1. CsHgTe (#71): r²SCAN atomic volume 42.1 Å³/atom
2. FeGa8Si7O28 (#1): r²SCAN atomic volume 11.1 Å³/atom
3. Zn4Te3Se (#215): HSE06+D3 atomic volume 26.1 Å³/atom
4. chalcopyrite silver indium ditelluride, treated as non-magnetic: r2SCAN+rVV10 atomic volume 33.5 Å³/atom; vs expt.: AgInTe2 (I-42d): volume 33.02 Å³/atom (diffraction)